With LDA, we obtain for gamma-Ge3N4 (Fd-3m) an average high-frequency dielectric constant of 6.880, a polarization-averaged long-wavelength refractive index of 2.623 and a linear birefringence (e-ray index minus o-ray index) of 0.000. In experiments on Ge3N4 (Fd-3m), the refractive index is 2.4 (Brillouin scattering combined with laser ultrasonics).